Compound	Space group	Case	Functional	Remark	Result	expt.
NbIn₃	I4/mmm	-	HSE06	-	bulk modulus B 105 GPa	-
CaAgSb	P6₃mc	-	LAK	-	electron effective mass 0.34 m_0	-
SnCoGe	F4̄3m	-	PBEsol	-	θD from elastic constants 269.9 K	-
Mg3Au4Al	P4/mmm	-	PET-OMat-S (machine-learned potential)	-	c44 42.78 GPa; Poisson's ratio (Hill) 0.351; polycrystalline longitudinal elastic wave velocity vl 3.448 km s⁻¹; polycrystalline transverse sound velocity 1.650 km s⁻¹; θD from elastic constants 212.2 K	-
NaIrSe2	P-3m1	-	PET-OMat-S (machine-learned potential)	-	shear modulus (VRH average) 32.43 GPa; E_VRH 82.37 GPa; c11 141.9 GPa; c12 42.24 GPa; c13 32.21 GPa; c33 71.79 GPa	-
MgTe	Fm3̄m	-	PET-OMAD-S+D3(BJ) (machine-learned potential)	-	mean atomic volume 24.5 Å3/atom	MgTe (P63mc): volume = 32.42 Å³/atom (diffraction)
YNi₂P₂	P3̄m1	-	PBEsol	-	formation energy per atom -1.02 eV atom⁻¹	-
Zr6PtBiSb	P-6	-	PBEsol	-	average DOS within approximately ±0.4 eV of the Fermi level 0.742 states/eV per atom; shear modulus (VRH average) 62.81 GPa; E_VRH 161.3 GPa; highest Gamma-point phonon wavenumber of the calculated cell 220.2 cm⁻¹; ΔH_mix relative to Zr₆PtSb₂ (P6̄2m) and Zr₆PtBi₂ (P6̄2m) -0.946 meV per atom; Poisson's ratio (Hill) 0.284	-
Co₄Al₃Si	P4/mmm	-	PBEsol+SOC	-	average DOS within approximately ±0.2 eV of the Fermi level 0.518 states/eV per atom; largest on-site spin moment 0.444 μ_B; magnitude of the largest atomic orbital magnetic moment 0.013 μ_B	-
Pb₃Sn₃S₄Se₂	P3m1	uniaxial [0001] strain of +2%, laterally clamped	PET-OMat-S (machine-learned potential)	without LO-TO splitting	highest-frequency Γ mode without LO–TO splitting 219 cm⁻¹	-
Cs3OI	Pm-3m	-	LDA	-	calculated smallest direct gap 0.275 eV	-
ZnIn₂Se₄	Fd3̄m	-	HSE06	-	formation energy per atom -0.68 eV atom⁻¹	-
ordered Sn₀.₂₅Ge₀.₇₅O	Pm	-	LDA	doubtful: it includes the strain energy of another functional's geometry	formation energy per atom -1.38 eV atom⁻¹	-
wurtzite SiC	-	-	WC	-	calculated bandgap energy 2.16 eV	band gap = 3.2 eV (2H)
NbRhPb	F4̄3m	-	MVS	-	calculated smallest direct gap 1.027 eV	-
MgHg5SSe5	Cm	-	r2SCAN+rVV10	-	calculated smallest direct gap 0.332 eV	-
Ta₃Si	I4/mmm	-	N12	-	mean atomic volume 16.6 Å3/atom	-
CaZnIn	I4/mmm	-	PET-OMat-S (machine-learned potential)	without LO-TO splitting	highest-frequency Γ mode without LO–TO splitting 163 cm⁻¹	-
Al4Se3S3	Cm	-	optB86b-vdW	-	calculated bandgap energy 1.53 eV	-
γ-InSe	R3m	+1.12% shear deformation between [11̄00] and [112̄0]	HSE06+D3	without LO-TO splitting	highest-frequency Γ mode without LO–TO splitting 230 cm⁻¹	unstrained InSe (γ (3R), R3m): highest zone-centre phonon = 225 cm⁻¹ (single crystal, A1 nonpolar mode, Raman scattering)
Ta₂Nb₃VC₃	P3m1	-	r2SCAN	-	electron-phonon resistivity at 300 K 27.2 uOhm cm	-
Ba₄As₂HBr	R3̄m	ε_biax = +3% in the (0001) plane	r2SCAN+D4	-	mean atomic volume 35.4 Å3/atom	-
In3Bi2	P-3m1	-	HSE03	without LO-TO splitting	highest-frequency Γ mode without LO–TO splitting 105 cm⁻¹	-
Al₂ZrO₅	Cmcm	ε_biax = +1% in the (001) plane	PBEsol	-	mean atomic volume 11.2 Å3/atom	-
Rh₂CuAl	Fm3̄m	-	SCAN	-	average DOS within approximately ±0.2 eV of the Fermi level 0.895 states/eV per atom; average vF 3.855 10⁵ m/s	-
TeSeO₆	R3̄	superlattice period 1 + 1	r2SCAN	-	calculated bandgap energy 1.52 eV	-
Cu3Au-type ZrPt₃	-	-	PBEsol	-	a-axis length 3.992 Å; theoretical density 17.65 g/cc; mean nearest-neighbour distance 2.823 Å	a = 3.99 Å (diffraction)
spinel CdIn2O4	Fd-3m	-0.5% uniaxial strain along [001]	r2SCAN	without LO-TO splitting	highest-frequency Γ mode without LO–TO splitting 603 cm⁻¹	-
TaNb₆Pd	Pm3̄	-	PBEsol	-	lowest zone-center optical phonon frequency (negative if imaginary) 102.5 cm⁻¹	-
Al4NP3	Amm2	on the lattice of Ga4NP3	PBEsol	-	calculated bandgap energy 0.00 eV	-
Ag₂CuGeTe₄	I4̄2m	-	LDA	without LO-TO splitting	highest-frequency Γ mode without LO–TO splitting 207 cm⁻¹	-
Ti₂AuZn	I4/mmm	-	PBEsol	-	lowest zone-center optical phonon frequency (negative if imaginary) 131.3 cm⁻¹; ab-plane electron-phonon resistivity at 300 K 20.21 uOhm cm; phonon-induced electrical resistivity in the c direction at 300 K 33.00 uOhm cm; electron-phonon coupling constant λ 0.590; average distance an electron travels between collisions at 300 K 3.474 nm	-